DFT results

alpha-caesium chloride (space group Pm3̄m, No. 221)
functional: PET-OMAD-S (machine-learned potential)
atomic volume: 34 A^3/atom
experimental value: volume = 35.04 Å³/atom (diffraction)

spinel cadmium indium oxide (space group Fd3̄m, No. 227), under biaxial strain of +2.4% in the (001) plane
functional: PET-MAD-S 1.6 (machine-learned potential)
strain energy per atom: 6.024 meV atom⁻¹
mean in-plane stress σ_∥ (positive = tensile): 2.843 GPa

Zr₄Hf₂CN₅ (space group P3m1, No. 156)
functional: SevenNet-0 (machine-learned potential)
Voigt–Reuss–Hill shear modulus: 106.0 GPa
Young's modulus E in the Hill approximation: 279.7 GPa
elastic constant C11: 395.2 GPa
elastic constant C12: 183.4 GPa
elastic constant C13: 198.2 GPa
elastic constant C33: 369.4 GPa

GaInO₃ (space group R32, No. 155), under biaxial strain of -0.75% in the (0001) plane
functional: PBE
perpendicular strain ε_⊥ along the (0001) normal: 0.663 %

AlNbO4 (space group P-4m2), on the lattice of TiNbO4
functional: PBEsol
calculated energy gap: 1.9 eV

GaAlYN₃ (space group P3m1, No. 156)
functional: PET-OMAD-S (machine-learned potential)
Voigt–Reuss–Hill shear modulus: 71.99 GPa
Young's modulus E in the Hill approximation: 192.9 GPa
elastic constant C11: 355.8 GPa
elastic constant C12: 152.9 GPa
elastic constant C13: 90.19 GPa
elastic constant C33: 424.5 GPa

Zr3Ti4N7 (space group R3m)
functional: PBE
ΔE_f: -1.7 eV per atom

Al₂Co (space group P3̄m1, No. 164)
functional: LDA
remark: without LO-TO splitting
highest phonon wavenumber at q = 0 (without LO–TO splitting): 356 cm^-1

Bi₂Pd₄ZrCa (space group R3̄m, No. 166)
functional: PBEsol
ΔE_f: -0.6 eV per atom

beta-FeB (space group Pnma), spins ferromagnetic
functional: PW91
average DOS within approximately ±0.2 eV of the Fermi level: 0.790 states/eV per atom
spin polarisation near the Fermi level: -72.51 %
largest local magnetic moment (spin contribution): 1.236 Bohr magnetons
experimental value: FeB (Pnma): ordered moment = 1.1 μB (for Fe, 4 K, magnetisation)

indium mononitride
functional: PET-OMat-S (machine-learned potential)
Voigt–Reuss–Hill shear modulus: 55.64 GPa
Young's modulus E in the Hill approximation: 144.4 GPa
elastic constant C11: 198.5 GPa
elastic constant C12: 84.21 GPa
elastic constant C13: 76.81 GPa
elastic constant C33: 198.6 GPa
experimental value: C12 = 104 GPa (wurtzite, 300 K); InN (P63mc): C11 = 225 GPa (film, grazing-incidence inelastic x-ray scattering), C13 = 108 GPa (film, grazing-incidence inelastic x-ray scattering), C33 = 265 GPa (film, grazing-incidence inelastic x-ray scattering)

Cd₅MgS₃Te₃ (space group Pm, No. 6), under biaxial strain of +2.4% in the (001) plane
functional: PBE
a-axis lattice constant: 7.786 Å
b-axis length: 4.512 Å
cell length c: 10.54 Å
ρ: 4.778 g/cm³
mean nearest-neighbour (NN) spacing: 2.639 Å
minimum first-shell coordination distance d_min of Mg: 2.487 Å

cubic sodium monosulfide, under biaxial strain of -0.8% in the (001) plane
functional: RPBE
remark: without LO-TO splitting
highest phonon wavenumber at q = 0 (without LO–TO splitting): 196 cm^-1

Al₄TeSSe₂, atomically thin sheet
functional: PBEsol
remark: without LO-TO splitting
highest phonon wavenumber at q = 0 (without LO–TO splitting): 455 cm^-1

Hg₂SSe (space group P4̄m2, No. 115)
functional: PBEsol
atomic volume: 27 A^3/atom

NaK₂Cl₃ (space group P3̄m1, No. 164), P3m1 ordered phase, 17% dissimilar pairs
functional: PBEsol
remark: doubtful: it includes the strain energy of another functional's geometry
energy difference ΔE with respect to the P3̄m1 arrangement having 33% dissimilar-atom pairs: -0.067 meV atom⁻¹

yttrium orthotantalate (space group P4̄m2, No. 115)
functional: r2SCAN
remark: doubtful: it includes the strain energy of another functional's geometry
ΔE_f: -3.4 eV per atom
experimental value: YTaO4 (M' monoclinic, P2/c): formation enthalpy = -2067 kJ/mol, or -3.571 eV/atom (powder, 298 K, oxide melt solution calorimetry with literature oxide enthalpies)

fluorite-type lutetium dihydride, under biaxial strain of -3% in the (001) plane
functional: r2SCAN
average DOS within approximately ±0.2 eV of the Fermi level: 0.179 states/eV per atom
average band velocity magnitude at E_F: 7.723 10⁵ m/s
strain energy per atom: 11.03 meV atom⁻¹
mean in-plane stress σ_∥ (positive = tensile): -5.269 GPa

SbNbP₂Cl₂ (space group P3m1, No. 156)
functional: PBE+D3(BJ)
a-axis lattice constant: 3.471 Å
cell length c: 12.30 Å
ρ: 4.495 g/cm³
mean nearest-neighbour (NN) spacing: 2.597 Å

GeSiC₂ (space group P6₃mc, No. 186)
functional: PBE
calculated energy gap: 1.8 eV

zirconium orthogermanate (space group P2₁2₁2, No. 18)
functional: SevenNet-0 (machine-learned potential)
remark: without LO-TO splitting
highest phonon wavenumber at q = 0 (without LO–TO splitting): 727 cm^-1
experimental value: ZrGeO4 (I41/a): highest zone-centre phonon = 802 cm⁻¹ (powder, Raman spectroscopy)

Pb₄SSe₂Te (space group R3m, No. 160), under biaxial strain of -0.5% in the (0001) plane
functional: GFN1-xTB (tight binding)
strain energy per atom: 0.286 meV atom⁻¹
mean in-plane stress σ_∥ (positive = tensile): -0.359 GPa

Pt₂GeSi (space group P2₁/m, No. 11)
functional: PBEsol
average DOS within approximately ±0.2 eV of the Fermi level: 0.240 states/eV per atom

AlNaTe₂ (space group I4/mcm, No. 140), uniaxial [100] strain of +3%
functional: SCAN
atomic volume: 29 A^3/atom

ZnCdTe₂ (space group P3m1, No. 156), under biaxial strain of +3% in the (0001) plane
functional: bond-order (force field)
lowest zone-center optical phonon frequency (negative if imaginary): 62.86 cm^-1

Ba2ZrTiO6 (space group Amm2), +1.5% biaxial strain in the (001) plane
functional: rev-vdW-DF2
hole conductivity effective mass (directional harmonic mean): 1.278 m0

ZrMnO₃ (space group R3̄, No. 148), lattice parameters set to MnTiO₃ values
functional: PBE
calculated energy gap: 1.4 eV

ZrHfSe₄ (space group Pc, No. 7)
functional: PBEsol
atomic volume: 22 A^3/atom

Ru₂LaLiO₆ (space group P4/mmm, No. 123)
functional: SCAN
remark: doubtful
magnetization M: 0.4 μB per atom

4H-carborundum, uniaxial [0001] strain of +1%
functional: r2SCAN
strain energy per atom: 1.768 meV atom⁻¹
applied uniaxial stress (σ > 0 for tension): 5.588 GPa

ZrP2 (space group P6/mmm)
functional: PBEsol
ΔE_f: -0.5 eV per atom

rubidium aluminate (space group Fd3̄m, No. 227), lattice parameters set to CsAlO₂ values
functional: PBEsol
bulk elastic modulus: 85 GPa